Ba₄PtGa₂ [#164]; isotropic Eliashberg theory in PBEsol; superconducting temperature by isotropic Eliashberg theory: 0.0 K
CsPtPb [#11]; isotropic Eliashberg theory in PBEsol; superconducting temperature by isotropic Eliashberg theory: 0.4 K
RbHg₂ [#74]; isotropic Eliashberg theory in PBEsol; superconducting temperature by isotropic Eliashberg theory: 1.2 K
SrYPt₂As₂ [#194]; isotropic Eliashberg theory in PBEsol; superconducting temperature by isotropic Eliashberg theory: 0.6 K
Ca₂TlGa [#225]; isotropic Eliashberg theory in PBEsol; superconducting temperature by isotropic Eliashberg theory: 0.7 K
Y2H3 [P42/mcm]; isotropic Eliashberg theory in r²SCAN; superconducting temperature by isotropic Eliashberg theory: 0.4 K
Ti₂CO [#166]; isotropic Eliashberg theory in PBEsol; superconducting temperature by isotropic Eliashberg theory: 0.8 K
RhPtPbSb [P3m1]; isotropic Eliashberg theory in PBEsol; superconducting temperature by isotropic Eliashberg theory: 1.2 K
Sr2Pd3Ag [P63/mmc]; isotropic Eliashberg theory in PBEsol; superconducting temperature by isotropic Eliashberg theory: 0.0 K
titanium aluminide [#63]; isotropic Eliashberg theory in PBEsol; superconducting temperature by isotropic Eliashberg theory: 2.4 K
Ti₂TaN [#166]; isotropic Eliashberg theory in PBEsol; superconducting temperature by isotropic Eliashberg theory: 1.0 K
ScIrSi₂ [#62]; isotropic Eliashberg theory in PBEsol; superconducting temperature by isotropic Eliashberg theory: 0.0 K
YbZr₃Ag₂ [#123]; isotropic Eliashberg theory in PBEsol; superconducting temperature by isotropic Eliashberg theory: 1.8 K
LiZr₂MoIn₂ [#123]; isotropic Eliashberg theory in PBEsol; superconducting temperature by isotropic Eliashberg theory: 5.7 K
SrPtAs [#109]; isotropic Eliashberg theory in PBEsol; superconducting temperature by isotropic Eliashberg theory: 0.5 K [lab value: SrPtAs (P63/mmc): superconducting temperature = 2.4 K (by magnetisation, on a polycrystal)]
Sc₂NH₂ [#164]; isotropic Eliashberg theory in PBEsol; superconducting temperature by isotropic Eliashberg theory: 0.0 K
CsCl-type LuCd [#221]; isotropic Eliashberg theory in PBEsol; superconducting temperature by isotropic Eliashberg theory: 0.0 K
Ni4PdGaAs [P4/mmm]; isotropic Eliashberg theory in PBEsol; superconducting temperature by isotropic Eliashberg theory: 0.0 K
Tl₅Se₄ [#164]; isotropic Eliashberg theory in r²SCAN; superconducting temperature by isotropic Eliashberg theory: 0.7 K
YSnP2 [R-3m]; isotropic Eliashberg theory in r²SCAN; superconducting temperature by isotropic Eliashberg theory: 2.5 K
Ti₂InH₂ [#139]; isotropic Eliashberg theory in r²SCAN; superconducting temperature by isotropic Eliashberg theory: 0.1 K
NaPb₆Sn [#123]; isotropic Eliashberg theory in PBEsol; superconducting temperature by isotropic Eliashberg theory: 3.4 K
Sc₂TcZn [#225]; isotropic Eliashberg theory in PBEsol; superconducting temperature by isotropic Eliashberg theory: 0.9 K
MoCu₂Ga₄ [#139]; isotropic Eliashberg theory in PBEsol; superconducting temperature by isotropic Eliashberg theory: 0.2 K